As measured, Si (diamond, Fd-3m) has a bulk modulus of 98 GPa. Calculations on elemental silicon (Si) in Imma with r2SCAN meta-GGA yield a bulk elastic modulus of 92 GPa.
With strained cells' stresses (r2SCAN+rVV10), we obtain for BiThNSe2 in P4/nmm (temperature: 600, bands: hse06, carriers: holes, doping: 19) a longitudinal modulus used as AMSET input of 97 GPa.
Calculations on Co2Ni13 in P-1 with Meep, on r2SCAN yield a wire-grid PER at 365 nm of 25.2 dB and a transmission of the wire grid at 365 nm of 71 %.
Calculations on Pt2LuK in R-3m with r2SCAN+rVV10 yield a shear modulus μ of 18 GPa and a Young's modulus E of 45 GPa.
Measurements on Gd2O3 (Ia-3) find a highest zone-centre phonon of 569 cm⁻¹ (powder, Raman). Calculations on gadolinium(III) oxide (Gd2O3) in C2/m with a learned potential, harmonic, on a structure that the potential relaxed and DFT didn't yield a minimum optical mode frequency at Γ from a machine-learning force field (MLFF, imaginary modes negative) of 52 1/cm, a ML-potential frequency of the top Gamma-point phonon excluding the LO shift of 593 1/cm, a lowest vibrational wavenumber among modes that double the unit cell (machine-learned force field, negative when imaginary) of 27 1/cm, a largest imaginary phonon frequency from a machine-learning potential (given as negative, 0 if none) of -17 1/cm and a maximum phonon frequency (machine-learning potential) of 593 1/cm.
Calculations on ZnCd3Se4 in P-43m (temperature: 300) with r2SCAN meta-GGA yield a lattice thermal conductivity along the most conductive direction at 300 K (BTE, r2SCAN) of 5.58 W/m-K, an average LTC at 300 K excluding isotope scattering, from r2SCAN Boltzmann transport calculations of 5.65 W/m-K, a Γ_4ph/Γ_total of heat-carrying phonons (r2SCAN, 300 K) of 25 %, a r2SCAN BTE mean free path Λ50 at 50% thermal conductivity accumulation at 300 K of 126.4 nm, a lattice contribution to the thermal conductivity along a at 300 K (Boltzmann transport, r2SCAN functional) of 5.58 W/m-K and a lattice thermal conductivity along the b axis at 300 K (BTE, r2SCAN) of 5.58 W/m-K.
Calculations on AgCs2SbTe4 in P-1 (temperature: 300) with Boltzmann equation in PET-MAD, on a structure that the potential relaxed and DFT didn't yield an average phonon linewidth as a percentage of frequency at 300 K from a BTE calculation with a machine learning potential (MLP) of 10.33 %.
In experiments on Ti5O9 (P-1), the volume is 10.61 Å³/atom (diffraction). With r2SCAN+U, we obtain for Magnéli phase Ti5O9 a mean atomic volume of 10.7 Å³/atom.
Measurements on BAs (F-43m) find a smallest direct gap of 4.12 eV (zinc blende, 300 K, spectroscopic ellipsometry) and a density of 5.22 g/cm³. Calculations on cubic boron monoarsenide in F-43m with HSE06 hybrid DFT yield a computed Eg^dir of 4.12 eV, a mass per unit volume of 5.24 g/cc and an energy above the convex hull of competing phases of 14 meV per atom.
With Boltzmann equation in PET-OMat, on a structure that the potential relaxed and DFT didn't, we obtain for FeGeAsO6 in P312 (temperature: 300) a MLIP-BTE ⟨κ_lat⟩ at 300 K of 12.54 W/m-K, a κL along the highest-κL direction (BTE, MLIP, 300 K) of 13.37 W/m-K, a min. principal κL (300 K, BTE, MLIP) of 10.89 W/m-K, a κL anisotropy (max/min) at 300 K from the phonon BTE with an ML potential of 1.23, a mean phonon thermal conductivity κph at 300 K for isotopically pure material (Boltzmann transport, machine-learned force field) of 12.69 W/m-K and an average phonon linewidth as a percentage of frequency at 300 K from a BTE calculation with a machine learning potential (MLP) of 1.27 %.
With r2SCAN meta-GGA, we obtain for WNb3 (211) in Fm-3m a work function of 3.82 eV.
In the lab, SiC (F-43m) shows a band gap of 2.2 eV (β (cubic, diamond-type)). Calculations on 3C-carborundum in F-43m with DD-RSH-CAM yield a computed band gap of 2.46 eV.
Calculations on BiCa4Sb3 in Pm-3m with r2SCAN meta-GGA yield a net magnetization of 0.00 μB/atom.
Calculations on Mg3In2GaAs3Se3 in Pmn21 with HSE06 hybrid DFT yield a computed band gap of 1.05 eV.
With r2SCAN+U, we obtain for mercury ferrite (HgFe2O4) in Fd-3m a bulk elastic modulus of 165 GPa.
With r2SCAN meta-GGA, we obtain for AgInSi2AsP3 in P1 a mass per unit volume of 4.34 g/cc, an energy above the convex hull of competing phases of 9 meV per atom and a cohesion energy of 3.66 eV/atom.
Calculations on GeSiTe3 in R-3 with r2SCAN+rVV10 yield a mean atomic volume of 33.3 Å³/atom.
With HSE06 hybrid DFT, we obtain for Li2ScMgSnSb in R3m a computed band gap of 0.00 eV.
With r2SCAN meta-GGA, we obtain for the (11-22) surface of KGa3Al2SnP6 in P3m1 (remark: may be polar) a γ_surf of 0.93 J/m^2.
With r2SCAN meta-GGA, we obtain for the (103) surface plane of calcium metatantalate (CaTa2O6) in P4_2/mnm a γ_surf of 1.00 J/m^2.
With r2SCAN meta-GGA, we obtain for TaSn2Pb4SbO13 in C2 (temperature: 300) a c-axis phonon thermal conductivity κph at T = 300 K (Boltzmann transport equation, r²SCAN meta-GGA) of 0.96 W/m-K.
Calculations on CoYGe in P4/nmm with r2SCAN meta-GGA yield a shear modulus μ of 56 GPa and a Young's modulus E of 140 GPa.
Calculations on ScGa2RhO6 in R-3m with G0W0 with spin-orbit coupling yield a computed band gap of 2.96 eV.
Calculations on MnAl3Sb3Se in R3m with HSE06 hybrid DFT yield a largest atom-resolved magnetic moment of 4.47 Bohr magnetons and an energetic preference for ferromagnetism over the lowest-lying alternative ordering of -24 meV per magnetic atom.